Within HSE, Mg6Cd2S5Te3 [P3m1, #156] (-0.5% biaxial strain in the (0001) plane) is found to have a calculated band gap of 1.3 eV.

MoTiSnSe6 [P3m1, #156] (on the lattice of SnZrMoSe6) was studied in HSE, where its calculated band gap equals 0.0 eV.

MnRh5Ag2 [I4/mmm] (on the lattice of MnRh5Cu2) was studied in HSE, where its calculated band gap equals 0.0 eV.

Within PBEsol+DMFT, Ni3Pd3Fe2 [Pmmm, #47] (-2% biaxial strain in the (001) plane) is found to have a calculated band gap of 0.0 eV.

Within HSE, Zn4Cu4ScYSr2 [C2/m, #12] (on the lattice of Sr2YScAu4Zn4) is found to have a calculated band gap of 0.0 eV.

Ti2MgHfP2 [I4mm, #107] was studied in HSEsol, where its calculated band gap equals 0.0 eV.

carbon dioxide [P42/mnm, #136] (at 4 GPa) was studied in rev-vdW-DF2, where its calculated band gap equals 6.4 eV.

Within WC, MoLi3O3Br3 [R3, #146] is found to have a calculated band gap of 2.0 eV.

1T-hafnium diselenide (+3% uniaxial strain along [1-100]) was studied in r²SCAN+rVV10, where its calculated band gap equals 0.8 eV. Experiment gives unstrained HfSe2 (P-3m1) a band gap of 1.24 eV (300 K, transmittance and thermoreflectance).

ZnPt4Zr2Mg [R-3m, #166] was studied in r²SCAN+SOC, where its calculated band gap equals 0.0 eV.

Within r²SCAN, Sc5GeSeS4 [C2/m, #12] is found to have a calculated band gap of 0.0 eV.

Within r²SCAN, Mn3MgTe4 [P-43m, #215] (remark: not the ground state) is found to have a calculated band gap of 1.2 eV.

Zr3NO [R-3, #148] (+3.38% shear strain between [1-100] and [0001]) was studied in LDA, where its calculated band gap equals 0.0 eV.

SiSn [Cm] was studied in HSE, where its calculated band gap equals 0.0 eV.

Zn5STe4 [I-4, #82] was studied in HSE, where its calculated band gap equals 2.2 eV.

Within PBEsol+SOC, Lu8AsP3Sb4 [I4/mmm, #139] is found to have a calculated band gap of 0.0 eV.

B1 silicon carbide was studied in HSE, where its calculated band gap equals 0.0 eV. Measurements on SiC (hexagonal, P63mc) find a band gap of 3.26 eV.

Within HSE, Cu2Ni5Cr [I4/mmm, #139] (remark: doubtful: it relaxed to a cell whose proportions differ from the given one's by over 8%) is found to have a calculated band gap of 0.0 eV.

Within HSE06+D3(BJ), LiH2I [P21/m, #11] (+0.75% biaxial strain in the (001) plane) is found to have a calculated band gap of 5.8 eV.

MgCd4S5 [I-4m2, #119] was studied in TASK, where its calculated band gap equals 3.0 eV.

Within AM05, Pd4ZrHf3Ge4 [Pm, #6] (-1% biaxial strain in the (001) plane) is found to have a calculated band gap of 0.0 eV.

CTi2 [P-3m1, #164] (on the lattice of CV2) was studied in r²SCAN+rVV10, where its calculated band gap equals 0.0 eV.

Bi2AuPd [P-3m1, #164] (at 2 GPa) was studied in r²SCAN, where its calculated band gap equals 0.0 eV.

Within BLYP, ZnHg5Se5Te [P3, #143] (+3% biaxial strain in the (0001) plane, other dimensions held) is found to have a calculated band gap of 0.0 eV.